Mg$_{5}$O$_{15}$Ta$_{4}$ (P1) / r2SCAN / bulk modulus 151 GPa
Te$_{5}$TlZr$_{4}$ (P$\bar{6}$m2) / r2SCAN+rVV10 / bulk modulus 70 GPa
Co$_{39}$Ga$_{38}$Zr$_{3}$ (P4/m) / r2SCAN / bulk modulus 174 GPa
YbTe (Fm-3m) / r2SCAN+rVV10 / bulk modulus 45 GPa [measured: bulk modulus = 46 GPa (powder, high-pressure X-ray diffraction)]
CdMg$_{6}$Ni$_{3}$Sb$_{3}$Te$_{6}$Zn$_{2}$ (P3m1) / r2SCAN+rVV10 / bulk modulus 66 GPa
Nd$_{3}$SbTe$_{3}$ (P2$_{1}$3) / r2SCAN+rVV10 / bulk modulus 59 GPa
Ag$_{4}$Mg$_{5}$Na$_{6}$O$_{20}$Si$_{5}$ (Pc) / r2SCAN+rVV10 / bulk modulus 94 GPa
Mo$_{3}$Sc$_{2}$Si$_{4}$ (Pnma) / r2SCAN / bulk modulus 178 GPa